Computed values

Task: estimate the DLPNO-CCSD(T)/CBS//B3LYP-D4 plus ωB97M-V/SMD solvation result for hydrolytic scission by liquid water of the silicon–nitrogen bond in SiH$_{2}$(NH$_{2}$)-NHSiH$_{3}$ (a cluster representing hydrogen-rich nitride or polysilazane) (pure water, 3 explicit water molecules added, via the associative pathway) (remark: this method missed its lab check; the change with temperature is unreliable; ωB97M-V's Si-N barriers are far below those from measured etch rates).
Answer: common logarithm of the transition-state theory (TST) rate per bond per second in pure water at 80 °C -1.8 and common logarithm of the transition-state theory (TST) rate per bond per second in pure water at 160 °C -0.7

Q: What does PBE0-D3(BJ) on r2SCAN+rVV10 geometries give for the reaction Si-H + HF → Si-F + H2 of one molecule with one Si-H bond in amorphous hydrogenated silicon carbonitride (a-SiCN:H) containing 39 at.% hydrogen (Si$_{36}$N$_{22}$C$_{28}$H$_{54}$ model) (one representative 1.49 Å bond, attacked Si coordinated by 1 H and 3 C, leaving H by 1 Si) (remark: the glass is a bond-switching model)?
A: The computed gamma-point energy gap of the simulation cell before exposure to the molecule is 5.46 eV, the computed supercell band gap at Γ with the unreacted molecule nearby is 5.49 eV, the computed E$_{LUMO}$ − E$_{HOMO}$ at Γ for the TS cell is 5.13 eV and the computed zone-center band gap of the reacted supercell is 5.52 eV.

Q: What does r2SCAN+rVV10 give for a free-standing (001) slab of polar orthorhombic (Pca21) ZrO$_{2}$ with 6 cation layers (polar axis ∥ c, 1×2 cell (53 Å²), OH⁻ adsorption on the (+) face and H⁺ adsorption on the (−) face, 2 each per cell) (remark: not checked against measurements)?
A: The cation layer 1 effective coordination number (layers numbered from the +P face) is 5.4, the cation layer 2 effective coordination number (layers numbered from the +P face) is 6.8, the cation layer 3 effective coordination number (layers numbered from the +P face) is 6.7, the cation layer 4 effective coordination number (layers numbered from the +P face) is 6.7, the cation layer 5 effective coordination number (layers numbered from the +P face) is 6.6 and the cation layer 6 effective coordination number (layers numbered from the +P face) is 5.4.

Task: estimate the r2SCAN ΔSCF on r2SCAN+rVV10 geometries result for a C atom (in C6H17N3Si; bonded to 3 H and N; C-N 1.45 Å) of reacted SiH(NMe2)3 (split into C6H18N3Si (on W) and H (on W)) on clean W(110) surface (adsorbate coverage of 0.88 per nm²) (remark: not checked against measurements; other products may be lower; the hole is probably overscreened in this small cell).
Answer: C 1s core-level shift (CLS) referenced to C with 3 H and one N as bonded neighbors in the free SiH(NMe2)3 molecule, corrected by adding the work function of the adsorbate-free surface -0.58 eV and final-state (screening) part of the C 1s shift (relative to C bonded to 3 H and N in gaseous SiH(NMe2)3, after adding the adsorbate-free surface's work function) -1.72 eV

Q: What does r2SCAN give for an O vacancy holding two H in amorphous In-Ga-Zn oxide (In:Ga:Zn = 1:1:2) (8 electron-trapping sites sampled, Fermi level at the CBM) (remark: a learned potential made the glass; not checked against measurements)?
A: The fraction of sites where charge state +2 has the lowest formation energy is 100 %.

Task: estimate the ωB97X-D3(BJ) result for gaseous NHCl2⁻ (doublet, in loosely held pieces, anion of: dichloroamine).
Answer: harmonic wavenumber of normal mode 1 of 6 in order of increasing frequency 82 cm^-1, harmonic wavenumber of normal mode 2 of 6 in order of increasing frequency 225 cm^-1, harmonic wavenumber of normal mode 3 of 6 in order of increasing frequency 556 cm^-1, harmonic wavenumber of normal mode 4 of 6 in order of increasing frequency 767 cm^-1, harmonic wavenumber of normal mode 5 of 6 in order of increasing frequency 1408 cm^-1 and harmonic wavenumber of normal mode 6 of 6 in order of increasing frequency 2976 cm^-1

Task: estimate the r2SCAN result for interstitial Al in PdAl [P213] (remark: not checked against measurements; its lowest form is Al on Pd's site plus Pd interstitial).
Answer: volume of migration 0.7 Å3, Vineyard attempt frequency 0.62 THz and imaginary mode frequency at the transition state (absolute value) 1.6 THz

Task: estimate the rev-vdW-DF2 result for single Zr atom on freestanding 1H-phase TaS$_{2}$ monolayer with two S vacancies on opposite faces at nearest sites (remark: not checked against measurements).
Answer: through-sheet diffusion barrier from where the atom lands 2.58 eV

Q: What does B3LYP-D4/C-PCM with no outer waters give for the [Cr(NH$_{2}$OH)(H$_{2}$O)$_{5}$]³⁺ complex in water (octahedral, quartet, ligand bound by 1 O on N, protonated at amine N; ligand, in any protonation state: hydroxylamine)?
A: The highest normal-mode frequency (harmonic) is 3794 cm^-1.

Q: What does RPBE//rev-vdW-DF2 give for the reaction SiH2Cl2* → SiHCl2* + H* on Si-terminated C54-TiSi2(111) precovered with 8.8 Si per nm² (1.36 nm² cell) (remark: not checked against measurements)?
A: The surface reaction energy ΔE, each adsorbate in its own cell is -0.47 eV.

Task: estimate the rev-vdW-DF2//r2SCAN+rVV10 result for the reaction O(surface) + 2 HCl(g) → 2 Cl(surface) + H2O(g) on chlorine-modified α-Al$_{2}$O$_{3}$(0001) (0.7 O/nm² of the bare surface replaced, each by 2 Cl) (simulation cell with a 1.37 nm² cross-section parallel to the surface) (remark: not checked against measurements).
Answer: mean energy change of the reaction on going from zero to this coverage -1.69 eV

Task: estimate the B2GP-PLYP-D3(BJ)//ωB97X-D3(BJ) result for gaseous Co(PF3)2 (name: bis(trifluorophosphine)cobalt) (remark: not checked against measurements; a ground state's spin is unsure; spin-contaminated).
Answer: E(neutral) − E(anion) at the anion's equilibrium geometry 1.41 eV

Task: estimate the r2SCAN+rVV10 result for one cobalt atom on free-standing monolayer 1H-MoSe$_{2}$ with a vacancy of one molybdenum and all its six selenium neighbours (at its final position after adsorption) (remark: this method missed its lab check).
Answer: distance of the atom from the monolayer mid-plane 0.72 Å

Task: estimate the B3LYP-D4/C-PCM result for the second transition state in the aqueous cleavage of the Al-N bond of Al(OH)2(H2O)-NHAl(OH)2(H2O) (a cluster model of AlN) by H2O2 (keeping its O-O bond) (3 further explicit waters, etchant at 1 mol/L, a path on which the metal first binds the new group; at this point: 2 H transfers).
Answer: Al–N_LG distance (LG: leaving group) 1.943 Å and imaginary frequency magnitude 350 cm^-1

Q: What does rev-vdW-DF2 with HSE06 band edges give for a substitutional phosphorus impurity at the nitrogen site (P$_{N}$) in Si$_{2}$CN$_{4}$ [Aea2] (8b site, 1 C neighbours, mean distance 1.21 Å, μ$_{i}$ = μ$_{i}$(elemental phase)) (remark: not converged with the cell's size; not checked against measurements)?
A: The formation energy ΔE$_{f}$ with the Fermi level at the center of the bandgap is 2.51 eV and the favoured charge state with the Fermi energy at the middle of the band gap is 0.00 e.

Q: What does LDA give for wurtzite AlN with Sc on 33.3% of the cation sites ((0001) film at 0% biaxial strain, one quasi-random Al32Sc16N48 cell, uniform polarization reversal through the layered hexagonal structure) (remark: the same calculation in r2SCAN+rVV10 missed its lab check; real films switch at far lower fields)?
A: The forward-switching intrinsic E$_{c}$, from the steepest gradient of the energy–polarization path is 18.7 MV/cm and the E$_{c}$,int from the path's maximum slope, backward direction is 18.6 MV/cm.

Task: estimate the PBEsol on rescaled r2SCAN geometries result for the nitrogen interstitial (N$_{i}$) in Os-Al compound OsAl [Pm$\bar{3}$m] (in equilibrium with NH$_{3}$ and H$_{2}$ at 1 bar each, compound phases excluded) (remark: not checked against measurements).
Answer: log₁₀ solubility of N (N/host atomic ratio) at 100 °C -23.5, log₁₀ solubility of N (N/host atomic ratio) at 400 °C -12.4 and log₁₀ solubility of N (N/host atomic ratio) at 800 °C -7.1

Q: What does HSE06 give for oxygen vacancy near the a-HfO$_{2}$/a-SiO$_{2}$ interface (5.4 Å into the amorphous SiO2 from interface 1, total charge 0, reaction: Si-Si + H2 → Si-H + H-Si) (remark: one path at one site in one model; the products have a lower arrangement; not checked against measurements)?
A: The E$_{FS}$ relative to neutral site + H$_{2}$(g) is 1.57 eV.

Task: estimate the HSE06 result for the scandium interstitial (Sc$_{i}$) in Si (charge 0, spin 3/2, about Td symmetry, nucleus: Si with 4 Si at 2.35 Å, 9.73 Å from the atom with the most spin, mean of 12 alike) (remark: the ground state is unsure; sensitive to the k-mesh; the isotropic part lacks core polarization).
Answer: Fermi-contact hyperfine coupling a for silicon-29 -3.38 MHz and axial component b of the ²⁹Si hyperfine tensor (A∥ = a + 2b) -0.05 MHz

Task: estimate the HSE06 at r2SCAN's lattice result for B on Si's site next to P on Si's site in alpha-quartz SiO2 [P3221] (charge 0, C1 symmetry, local vibrational mode: the highest of 6) (remark: its lab check passed, but had no case like this).
Answer: vibrational frequency in the harmonic approximation 1357 cm^-1

Q: What does B2GP-PLYP-D3(BJ)//ωB97X-D3(BJ) give for the gas-phase ion-pair formation e⁻ + AlHF2 → AlHF⁺ + F⁻ + e⁻ (remark: not checked against measurements)?
A: The thermochemical threshold at 0 K is 11.10 eV.

Q: What does r2SCAN ΔSCF on r2SCAN+rVV10 geometries give for an F atom (no bond to the surface; accepting 3 H bonds from N) of reacted hexafluorobutadiene (split into C4HF5 (with H from the slab, on N) and F (with no bond to the surface)) on AlN(0001), with NH2 on three in four of the top Al atoms and NH3 on the rest (coverage 1.00 per nm²) (remark: its lab check passed, but had no case like this; the slab has an unscreened polarization field; the slab's own field lowers the top's lines by roughly 0.55 eV against the substrate's; other products may be lower)?
A: The F 1s XPS binding energy referred to the vacuum level of the surface before adsorption and calibrated to a single measured peak is 686.31 eV.

Q: What does r2SCAN+rVV10 give for a C atom (bonded to 2 H, C and S) of intact adsorbed BuSH on (2×2) phase of fcc-site O on Ir(111) at 1/4 ML coverage (adsorbate coverage of 0.98 per nm²)?
A: The bonded C–H distance is 1.09 Å, the length of the C–C bond is 1.52 Å, the bonded C–S distance is 1.84 Å and the height z (z = 0 at the top heavy atom of the adsorbate-free surface) is 2.2 Å.

Task: estimate the r2SCAN result for the Ba-Sn compound Ba$_{3}$Sn$_{5}$ [Cmcm] (cell setting with b < a < c).
Answer: unit cell dimension a 11.121 Å, lattice parameter b 9.121 Å and lattice parameter c 11.233 Å
In the lab, it shows a = 10.995, b = 8.987, c = 11.176 Å (diffraction, on the paper's own axes).

Q: What does ωB97M-V/SMD//B3LYP-D4 give for the H$_{3}$PO$_{4}$-aided reaction of SiF$_{3}$-NH$_{2}$ (SiN cluster model) with liquid water to break the Si-N bond (with 3 extra explicit water molecules and 1 M etchant, via an associative route) (remark: this method missed its lab check; no saddle was found, so a constrained structure stands in for it)?
A: The electronic energy of the first transition state (Si-O bond formation) relative to the separated reactants is -24.2 kJ mol⁻¹.

Q: What does r2SCAN give for an O atom (bonded to 3 Zn; to 4 Zn without the defect; 1.72 Å from the defect) at interstitial H (charge +1; as a hydroxyl; nearest metals Zn at 2.5 Å, Zn at 2.5 Å, Zn at 2.5 Å, Zn at 2.6 Å and Zn at 2.7 Å) in amorphous In-Zn oxide (In:Zn = 1:3) (remark: not checked against measurements; a learned potential made the glass; without the cell's charged background, about 0.2 eV higher per unit of positive charge; with the core hole its sign may differ)?
A: The O 1s binding energy shift in the initial-state approximation, relative to the O mean in the pristine film is -0.19 eV and the initial-state chemical shift of the O 1s XPS binding energy from the same atom's defect-free value is -0.09 eV.

Q: What does HSE06 give for interstitial O near the interface of Si4O5N2 on Si(001) (0.5 Å into the amorphous Si4O5N2 from interface 2, bonded to 2 Si at charge 0) (remark: one site in one model; the defect moves or rebonds away from this site)?
A: The total spin moment in charge state 0 is 0.00 μ_B, the shortest interatomic distance from the O atom to a bonded neighbour, Si, charge state 0 is 1.611 Å and the intrinsic atomic orbital (IAO) partial charge of O in charge state 0 is -0.90 e.

Task: estimate the PBEsol (partly with r2SCAN force constants) + T-matrix and Boltzmann transport result for Sn on P's site in zinc-blende AlP [F-43m] (charge -1, no free-carrier scattering, 1e20 defects/cm³) (remark: the same calculation in r2SCAN missed its lab check on dopants that give free carriers).
Answer: phonon thermal conductivity at 300 K with the defect's mass mismatch but unchanged force constants 40.2 W/m-K

Task: estimate the harmonic transition-state theory on rev-vdW-DF2 result for I atom transfer from adsorbed SiFI to the Si-terminated (112) surface of tetragonal MoSi$_{2}$, leaving SiF* (remark: this method missed its lab check on barriers).
Answer: log10(k$_{1}$/s⁻¹), forward step, T = 200 °C 11.8, log10(k$_{1}$/s⁻¹), forward step, T = 300 °C 11.9 and log10(k$_{1}$/s⁻¹), forward step, T = 400 °C 11.9

Q: What does HSE06 on r2SCAN geometries give for the 96 O atoms in amorphous 4:2:3 indium-gallium-zinc oxide (undefected host, quenched structure no. 3) (remark: such values missed their lab check; a learned potential made the glass)?
A: The site-averaged absolute value of C_Q for ¹⁷O (all O sites) is 3.66 MHz, the mean absolute ¹⁷O quadrupolar coupling constant C_Q over the 46 sites coordinated by 3 metal atoms is 4.94 MHz and the mean absolute ¹⁷O quadrupolar coupling constant C_Q over the 50 sites coordinated by 4 metal atoms is 2.48 MHz.

Q: What does HSE06 on r2SCAN geometries give for a Zn atom (neighbours O at 1.90, 1.99, 2.03 and 2.09 Å; nearest metal Ga at 3.03 Å; 4.69 Å from the defect) at an O vacancy holding one H (charge 0; as H on metal; the missing O was bonded to 1 In, 1 Ga and 1 Zn; nearest metals Zn at 1.9 Å, In at 2.2 Å, Ga at 2.9 Å, Zn at 3.3 Å and Zn at 3.7 Å) in amorphous 1:3:2 indium-gallium-zinc oxide (remark: not checked against measurements; a learned potential made the glass; the isotropic part lacks core polarization; this form is never the stable one in HSE06)?
A: The a$_{iso}$(⁶⁷Zn) is 12.7 MHz, the smallest-magnitude principal value of the ⁶⁷Zn hyperfine tensor is 11.9 MHz, the intermediate-magnitude principal value of the ⁶⁷Zn hyperfine tensor is 12.2 MHz and the principal value of A(⁶⁷Zn) with the largest magnitude is 14.0 MHz.

Task: estimate the ωB97X-D3(BJ) result for the gas-phase reaction Al(CH3CH(CH3)O)(CH3)2 + B(OH)(OSiH3)2 → Al(OB(OSiH3)2)(CH3CH(CH3)O)(CH3) + CH4 (second reactant: a molecular model of boron's hydroxyl; surface modeled: silica).
Answer: entropy of activation at 298 K and 1 bar (singlet pathway, from separated reactants) -223.5 J/(mol K) and vibrational zero-point component of Δ‡H on the singlet PES referenced to the separated reactants -3.6 kJ mol⁻¹